Calculated properties

1. orthorhombic InAsO4 (Cmmm, No. 65): DFT-LDA volume 11.0 A^3/atom
2. TaNO (C2/m), -1.5% uniaxial strain along [001]: WC volume 13.4 A^3/atom; vs lab value: unstrained TaNO (C2/m): volume 13.51 Å³/atom (diffraction)
3. Sr2AgSn3 (Cm): DFT (PBEsol) (remark: without LO-TO splitting) ω_max(Γ) 136 cm^-1
4. orthorhombic BaSrAg4Ge2Si2 (Amm2, No. 38), +3% (001) biaxial strain: SevenNet-l3i5 (machine-learned potential) (remark: without LO-TO splitting) ω_max(Γ) 321 cm^-1
5. monoclinic Sr3AgPd2Zn3Ga3 (Cm, No. 8): PET-MAD-S 1.6 (machine-learned potential) formation energy from the elements -0.49 eV/atom
6. CrFe4Pd (F-43m): MACE-MPA-0 (machine-learned potential) B0 196 GPa
7. tetragonal NbAu4 (I4/m, No. 87): HSEsol B0 196 GPa
8. orthorhombic Ga5PAs3Sb (Imm2, No. 44): HSEsol calculated minimum direct band gap 1.064 eV